First-principles data

When the Si₄CGe₃ (100) surface (I-42m) (t_film = 5.2 Å) is calculated with r2SCAN+SOC, the computed VBM–CBM gap is 0.00 eV.
When a barium-for-cesium substitution in CsTcCl₆ (R-3m) (1 of 4 replaced) is calculated with optPBE-vdW (remark: doubtful: the average over energy may be far from the value at the Fermi level itself, and can even change the other way), the DOS within ~0.4 eV of EF is 0.906 states/eV per atom.
We ran r2SCAN on a (101) film of CrAl₄ (t_film ≈ 12 Å, surface ∥ parent {215}_tet) and found that its total magnetic moment per atom is 0.57 Bohr magnetons per atom.
We ran HSE06 on the (001) surface of SrPO3F (P21/c) (3.4 Å film) and found that its surface energy γ is 0.27 J m-2.
We ran r2SCAN+SOC on Mg4La5Al (P4/mmm) (remark: doubtful: it includes the strain energy of another functional's geometry) and found that its formation enthalpy is -0.18 eV/atom.
When the ErPdAsP (100) surface (P4/nmm) (t_film = 3.9 Å) is calculated with EV93, the total magnetic moment per atom is 0.64 Bohr magnetons per atom.
When Hf₂TiNbN₄ (R3m) is calculated with r2SCAN, the DOS within ~0.2 eV of EF is 0.344 states/eV per atom.
We ran PBEsol on the neutral iron vacancy (site 2 of 2) in Fe₄PtPd₃ (Pmma) (32-atom host supercell, chemical potentials taken from the elemental phases) and found that its defect formation energy is 1.51 eV.
We ran r2SCAN on the Mo₅Al₃ (001) surface (I4/mcm) (t_film = 8.8 Å) and found that its vacuum work function is 4.37 eV.
We ran r2SCAN on the neutral nitrogen vacancy (next to 1 Al) in InAlNSb (P3m1) (32-atom host supercell, chemical potentials taken from the elemental phases) and found that its defect formation energy is 1.30 eV.
When the neutral copper vacancy in Cu₂In₃ (P-3m1) (30-atom host supercell, In-rich regime) is calculated with PBEsol, the defect formation energy is -0.09 eV.
We ran PBEsol on the Ru₂AuAl₃ (110) surface (P4/mmm) (t_film = 4.3 Å) and found that its vacuum work function is 4.79 eV.
We ran PBEsol+DMFT on the (100) surface of NiSb2O6 (P42/mnm) (7.0 Å film) and found that its largest lasting magnetic moment of any d shell in the paramagnetic regime is 1.888 Bohr magnetons and its largest equal-time local magnetic moment of any d shell is 1.921 Bohr magnetons.
When the (0001) surface of TaRh3 (P63/mmc) (4.4 Å film) is calculated with r2SCAN, the DOS within ~0.2 eV of EF is 1.027 states/eV per atom.
We ran PBEsol on the Hf₃Ti₂C₅ (010) surface (Immm) (t_film = 6.8 Å) and found that its surface energy γ is 1.90 J m-2.
We ran LDA on a neutral tellurium antisite on the tin site in SnTe₂ (P-3m1) (27-atom host supercell, Te-rich regime) (remark: doubtful: the cell, or its vacuum, may be too small for this result) and found that its defect formation energy is 0.06 eV.
We ran LDA on CuSn₄ (P4/nbm) and found that its V/N is 22.8 Å3/atom.
We ran PET-MAD-S 1.6 (machine-learned potential) on a sheet of Nb₂Pt₂Se₃STe₄ and found that its formation enthalpy is -0.54 eV/atom.
We ran PBEsol on the (101) surface of Ca2Rh (I4/mcm) (11.5 Å film) and found that its DOS within ~0.2 eV of EF is 0.627 states/eV per atom.
We ran MACE-MPA-0 (machine-learned potential) on CuPd₅In₂SnSb (Pm) and found that its modulus of rigidity (Hill average) is 23.66 GPa, its polycrystalline Young's modulus (Hill) is 65.41 GPa, its maximum zone-centre vibrational frequency of the computational cell is 216.9 cm⁻¹, its Poisson's ratio (Hill) is 0.383, its isotropic aggregate VP is 3.680 km s⁻¹ and its transverse acoustic velocity vT in polycrystalline form is 1.605 km s⁻¹.
We ran PBEsol+SOC on the TbSeO₃Cl (010) surface (Pnma) (t_film = 3.5 Å) and found that its total magnetic moment per atom is 0.99 Bohr magnetons per atom.
We ran PBEsol on a (100) film of Na₄InBr₅ (thickness ≈ 14 Å, indexed as {310} in the underlying cubic cell, Li substituted for the outermost Na) and found that its ionisation energy is 4.50 eV.
When a ruthenium-for-iron substitution (site 1 of 3) in Fe₅Ga₃ (Cmmm) (doped with 20% ruthenium) is calculated with PBEsol, the DOS within ~0.4 eV of EF is 0.826 states/eV per atom, the spin polarization around the Fermi energy is -54.68 %, the net spin magnetic moment per cell is 9.2 Bohr magnetons and the maximum local spin moment is 2.290 Bohr magnetons.
When the (101) surface of CdO (I4/m) (10.4 Å film) is calculated with HSE06, the computed VBM–CBM gap is 2.08 eV. When bulk CdO (Fm-3m) is measured, the band gap is 0.8 eV.
We ran r2SCAN on neutral interstitial oxygen in Sr₂IrGaO₆ (C2/m) (supercell size: 30 atoms) and found that its spin polarization around the Fermi energy is -72.66 %.
When neutral interstitial carbon in Y₅C (R-3m) (supercell size: 24 atoms) is calculated with BEEF-vdW, the DOS within ~0.4 eV of EF is 1.186 states/eV per atom.
When Pd₅CuIn₂ (Pbam) is calculated with r2SCAN, the DOS within ~0.4 eV of EF is 0.346 states/eV per atom.
When the Sc₅Al₃ (100) surface (I4/mmm) (t_film = 6.5 Å) is calculated with r2SCAN+rVV10, the surface energy γ is 1.46 J m-2.
We ran PBEsol on the La₂NBi (100) surface (P4/nmm) (t_film = 4.8 Å) and found that its surface energy γ is 0.77 J m-2.
We ran BLYP on a nitrogen-for-oxygen substitution (next to 3 Cr and 1 Fe) in MgFeCr₃AlO₈ (R3m) (1 of 16 replaced) (remark: not the ground state) and found that its DOS within ~0.4 eV of EF is 0.320 states/eV per atom, its spin polarization around the Fermi energy is -26.43 %, its net spin magnetic moment per cell is 26.14 Bohr magnetons and its maximum local spin moment is 3.696 Bohr magnetons.
When the LiBaInCl₆ (11-20) surface (P312) (t_film = 6.6 Å) is calculated with HSE06, the surface energy γ is 0.13 J m-2.
When the Sc₅CoGa₄ (110) surface (P4/mmm) (t_film = 6.8 Å) is calculated with r2SCAN, the DOS within ~0.2 eV of EF is 0.691 states/eV per atom, the spin polarization around the Fermi energy is 3.44 % and the maximum local spin moment is 1.565 Bohr magnetons.